Calculated properties

Task: estimate the DFT (r2SCAN) result for monoclinic Pd3Zn2O8 in C2/m.
Answer: lattice constant a 9.704 Å, lattice constant b 5.926 Å, lattice constant c 5.204 Å, density 6.539 g/cm³, mean distance to the nearest neighbour 1.983 Å and β of the conventional cell 101.2 °

Q: What does hybrid DFT (HSE06) give for the trigonal NaAg2TlSe2 (11-20) surface in P-3m1 (thickness t = 6.7 Å)?
A: The mean distance to the nearest neighbour is 2.717 Å, the distance between the film's outermost nuclei is 4.871 Å and the shortest distance between two atoms is 2.521 Å.

Q: What does r2SCAN50 give for hexagonal Sr3CoC3P3 in P63/m?
A: The computed band gap is 2.19 eV.

Q: What does DFT (PBEsol) give for tetragonal Mg3Sc2Au2Zn in P-4m2?
A: The density of states within about 0.4 eV of the Fermi level is 0.494 states/eV per atom.

Task: estimate the OFR2 result for a neutral selenium vacancy in orthorhombic TiMo3S6Se2 in Pmm2 (48-atom supercell, referenced to the pure elements) (remark: doubtful: it includes the strain energy of another functional's geometry).
Answer: formation energy 2.88 eV

Task: estimate the HSEsol result for trigonal Fe5Sn in P-3m1.
Answer: density of states within about 0.4 eV of the Fermi level 0.274 states/eV per atom, spin polarisation near the Fermi level -20.06 % and largest spin moment on one atom 3.036 μB

Q: What does r2SCAN+rVV10 give for MoMnCo2 in P4/mmm (remark: doubtful)?
A: The density of states within about 0.4 eV of the Fermi level is 0.709 states/eV per atom, the spin polarisation near the Fermi level is 1.38 % and the largest spin moment on one atom is 3.260 μB.

Task: estimate the hybrid DFT (HSE06) result for rhombohedral Sr2TlInI6 in R3.
Answer: computed widest gap near the Fermi level 3.967 eV and computed gap between filled and empty levels 3.967 eV

Q: What does rVV10 give for a sheet of VSnSSe3 in Pm (2 layers)?
A: The density of states within about 0.2 eV of the Fermi level is 0.500 states/eV per atom.

Q: What does hybrid DFT (HSE06) give for the orthorhombic CaMg5Pt6 (0 1 0) surface in Cmmm (thickness t = 6.4 Å)?
A: The computed band gap is 0.00 eV.

Q: What does hybrid DFT (HSE06) give for a (100)-oriented film of Ag4Zn5 (approx. thickness: 8 Å, orientation: {110} (parent cubic basis), substitution: Cu for outermost Ag)?
A: The density of states within about 0.2 eV of the Fermi level is 0.257 states/eV per atom.

Task: estimate the r2SCAN+rVV10 result for ZrNi2Si2 in I4/mmm.
Answer: volume 13.5 Å³/atom
In the lab, it shows a volume of 13.61 Å³/atom (diffraction).

Q: What does hybrid DFT (HSE06) give for a (100)-oriented film of TlHF2 (~9 Å thick, indexed on the ordered crystal's axes, outermost F replaced by Br)?
A: The computed band gap is 3.23 eV.

Q: What does DFT (PBEsol) give for Au substituting for Mg (5-fold site) in Mg3BN3 in P4/mmm (1 in 24)?
A: The largest spin moment on one atom is 0.135 μB.

Q: What does hybrid DFT (HSE06) give for the (010) surface of La2Ni2Ga in C2/c (11.0 Å film)?
A: The computed band gap is 0.00 eV.

Q: What does DFT (PBEsol) give for the tetragonal Mg2Pd (1 0 0) surface in I4/mcm (thickness t = 6.3 Å)?
A: The surface energy is 1.29 J/m2.

Task: estimate the DFT (PBEsol) result for Ni3Fe in R-3m.
Answer: magnetic moment 1.09 μB/atom
Measurements on Ni3Fe (Cu3Au type, Pm-3m) find a saturation moment per atom of 1.2 μB (ordered, approximate).

Q: What does DFT (PBEsol) give for S substituting for Se in Zr2Si2TeSe in P4mm (25% S) (remark: doubtful: differences from other cells or methods may come from unequal k-meshes, smearings or other settings)?
A: The density of states within about 0.4 eV of the Fermi level is 0.173 states/eV per atom.

Q: What does DFT (PBEsol) give for monoclinic Li2CdSiTeSe3 in Cm?
A: The bulk modulus is 35 GPa.

Q: What does DFT (r2SCAN) give for monoclinic In3Al2PSb4 in Cm?
A: The formation energy is -0.27 eV/atom.

Q: What does DFT (PBEsol) give for a neutral titanium-on-indium antisite defect in tetragonal Ti2WIn in P4/mmm (periodic cell with 32 atoms)?
A: The density of states within about 0.4 eV of the Fermi level is 0.818 states/eV per atom.

Q: What does hybrid DFT (HSE06) give for a neutral silicon vacancy (next to 2 Mo, 5 Si and 3 W) in monoclinic W2Mo2GeSi7 in Cm (periodic cell with 36 atoms)?
A: The density of states within about 0.4 eV of the Fermi level is 0.271 states/eV per atom.

Q: What does DFT (r2SCAN) give for a sheet of Co2TeO3Cl2 in P21/m (2 layers)?
A: The ionization potential is 6.76 eV.

Task: estimate the DFT (r2SCAN) result for V substituting for W (12-fold site) in W in Pm-3n (1 in 32).
Answer: density of states within about 0.4 eV of the Fermi level 0.381 states/eV per atom